Benchmark for SbI3 (R-3)

Density. Calculations give 4.23 g/cm³ with PBE and 5.39 g/cm³ with HSE06+D3. Experiment gives 4.92 g/cm³ (290 K), 4.921 g/cm³ (trigonal), 4.917 g/cm³ (hexagonal, 290 K) and 4.85 g/cm³ (299 K).

Volume. Calculations give 38.67 Å³/atom with HSE06+D3 and 49.33 Å³/atom with PBE. Experiment gives 42.20 Å³/atom (diffraction).

Band gap. Calculations give 2.56 eV with HSE06+D3 and 2.15 eV with PBE. In the lab it is 2.3 eV, 2.2 eV and 2.1 eV (single crystal, 295 K, optical absorption).